First-principles data

BaN4 (space group Pmmn) by r²SCAN => ρ$_{calc}$ 3.45 g/cm^3, cohesive energy 4.56 eV per atom, DOS at E$_{F}$ 0.246 per eV per atom
thallium copper hafnium telluride TlCuHfTe$_{3}$ (space group #63) by HSE => computed E$_{g}$ (direct) 0.48 eV
Pr-Ru-Tl compound Pr$_{23}$Ru$_{7}$Tl$_{4}$ (space group #186) by r²SCAN (remark: 4f moments left out) => magnetic moment per atom 0.02 Bohr magnetons per atom
M′-type samarium tantalate by HSE (remark: 4f levels left out) => computed E$_{g}$ (direct) 6.03 eV, computed E$_{g}$^SOC 5.58 eV; vs lab value: SmTaO4 (C2/c): optical gap 3.68 eV (diffuse reflectance); SmTaO4 (monoclinic): optical gap 3.68 eV (diffuse reflectance)
magnesium mercury selenide MgHg$_{2}$Se$_{3}$ (space group #36) by a fit to the RPA's screening (on r2SCAN's bands) => range-separation parameter of the model dielectric function 1.15 Å⁻¹
niobium molybdenum germanide Nb$_{2}$MoGe$_{2}$ (space group #127) by isotropic Eliashberg theory in PBEsol => isotropic Eliashberg T$_{c}$ 3.8 K
K$_{3}$Na$_{3}$MgMn$_{12}$Ga$_{4}$As$_{12}$Te$_{4}$ (space group #164) by r²SCAN => max. atomic moment 4.06 μB, saturation magnetization 0.00 T, magnitude of the spin polarisation P at the Fermi energy 0.00 %, min(E$_{non}$-FM) − E$_{FM}$ -278.4 meV per magnetic atom
beryllium chromium oxide Be$_{19}$CrO$_{20}$ (space group #115) by r2SCAN+U => bulk modulus 221 GPa
Y-Ni-Rh compound Y$_{2}$NiRh (space group #225), (211) surface, non-spin-polarized by r²SCAN => work function Φ 3.07 eV
ZnAl$_{4}$P$_{4}$S (space group #160) by HSE => min[E$_{CB2}$(k) − E$_{CB1}$(k)] for k near the CBM (HSE06, up to 5 eV) 0.56 eV
bismuth nickelate (BiNiO$_{3}$) (space group #19) by r2SCAN+U => volume 12.3 A^3/atom
fluorite-type cobalt disilicide by r²SCAN => percentage of the positive CTE contribution offset by negative-Grüneisen modes at 300 K (r2SCAN) 0.00 %, orientationally averaged coefficient of linear thermal expansion α$_{L}$ at 300 K from fully quasiharmonic r²SCAN calculations 8.5 ppm/°C, estimated high-T (∂P/∂T)_V from r2SCAN 5.51 MPa/K; vs lab value: linear thermal expansion coefficient 10.14 10⁻⁶/K
barium technetium oxide Ba$_{4}$Tc$_{6}$O$_{19}$ (space group #197) by r²SCAN => formation energy -2.12 eV per atom
cadmium zinc sulfide Cd$_{3}$ZnS$_{4}$ (space group #121), (110) surface by r²SCAN => surface energy per unit area 0.48 J m-2
calcium platinum oxide Ca$_{2}$Pt$_{3}$O$_{8}$ (space group #166), temperature: 300 by Boltzmann equation in PET-MAD, on a structure that the potential relaxed and DFT didn't => mean LTC at 300 K (phonon Boltzmann equation, machine-learned force field) 22.64 W/(m K), lattice thermal conductivity along the most conductive direction at 300 K from the Boltzmann transport equation with a machine-learned potential 26.85 W/(m K), Boltzmann-transport lattice thermal conductivity κ$_{l}$ along the poorest-conducting direction at 300 K from a machine-learned force field 14.20 W/(m K), κ$_{L}$,max/κ$_{L}$,min at 300 K (MLIP, BTE) 1.89, MLIP-BTE average κ$_{lat}$ at 300 K with no isotope scattering 22.87 W/(m K), avg. phonon linewidth/frequency (300 K, BTE, ML potential) 0.75 %
W2Si3As3SeS3 (space group P-6), (10-13) surface by r2SCAN+rVV10 (remark: may be polar) => surface energy per unit area 0.95 J m-2
strontium metaborate (SrB$_{2}$O$_{4}$) (space group #60) by r2SCAN, of the electrons alone, at long wavelengths => birefringence Δn 0.134, n 1.625; vs lab value: refractive index 1.66 (powder, at 589 nm, greatest principal value, grain immersion)
4H-aluminum nitride, temperature: 300 by Boltzmann equation in r2SCAN => mean κ$_{lat}$ at T = 300 K obtained by solving the phonon Boltzmann equation with r2SCAN force constants 240.34 W/(m K), κ$_{lat}$ along the lowest-conductivity axis (T = 300 K, r²SCAN) 207 W/(m K), max-to-min anisotropy ratio of the phonon thermal conductivity at 300 K from r²SCAN BTE calculations 1.24, mean relative spectral width of the phonon modes at 300 K from Boltzmann transport theory at the r²SCAN level 0.20 %, relative coherence contribution to the lattice thermal conductivity at 300 K (BTE, r2SCAN) 0.00 %; vs lab value: AlN (wurtzite, P63mc): thermal conductivity 260 W/(m K)
Ge4SiO4TeSe5 (space group P-4) by r²SCAN => volume 29.2 A^3/atom
Ta-Zn-Ga compound TaZn$_{2}$Ga (space group #123) by r²SCAN => computed band gap 0.00 eV
gold tantalum selenide Au$_{3}$TaSe$_{4}$ (space group #215) by r2SCAN+rVV10 => formation energy -0.29 eV per atom
cubic perovskite BaNbO$_{3}$ by r²SCAN => rigidity modulus 100 GPa, Young's modulus (Y) 253 GPa
calcium tin oxide Ca$_{2}$Sn$_{3}$O$_{8}$ (space group #166) by DD-r2SCANH with spin-orbit coupling => DD-r2SCANH minimum direct gap minus fundamental gap 0.11 eV
Rb2ZnSiTe4 (space group I-42m), temperature: 300 by r²SCAN => lattice thermal conductivity along the most conductive direction at 300 K (BTE, r2SCAN) 1.80 W/(m K), r2SCAN-BTE orientationally averaged lattice thermal conductivity at 300 K in the isotopically pure limit 1.05 W/(m K), 4ph scattering rate Γ$_{4ph}$ normalised by the total rate for heat-carrying modes at 300 K (BTE with r2SCAN force constants) 13.0 %, MFP below which phonons contribute 50% of κ$_{lat}$ at 300 K (r²SCAN, BTE) 10.6 nm, r2SCAN phonon thermal conductivity in the a direction at 300 K from Boltzmann transport theory 0.64 W/(m K), lattice thermal conductivity along the b axis at 300 K (BTE, r2SCAN) 0.64 W/(m K)
BaCaMgTe3 (space group Pnma) by r²SCAN => volume 35.1 A^3/atom
InAl4P5 (space group I-4) by HSE => magnetic moment per atom 0.00 Bohr magnetons per atom
NiGeO4 (space group P2/m), no spin by r²SCAN => formation energy -1.27 eV per atom
MnO2 (space group Pbcn), (221) surface by r²SCAN => surface energy per unit area 1.42 J m-2
NaPt2S3 (space group P-3m1), (0001) surface by r2SCAN+rVV10 => E$_{vac}$ − E$_{VBM}$ 4.27 eV
copper hafnium selenide Cu$_{4}$HfSe$_{4}$ (space group #160) by r2SCANh => volume 21.0 A^3/atom
NaVCl6 (space group C2/c), (101) surface by r2SCAN+rVV10 (remark: perhaps lowered by a distortion) => surface energy per unit area 0.20 J m-2
Bi2InO6 (space group P42/mnm) by r²SCAN => plasma energy (minimum over polarisation directions) 2.17 eV, middle principal plasma frequency normalised by the highest 1, solar-weighted absorptance of a planar surface 77 %, visible light transmission (VLT) at 10 nm film thickness 87 %, −ε$_{1}$/ε$_{2}$ at 633 nm 0.00, 633 nm reflectivity 11 %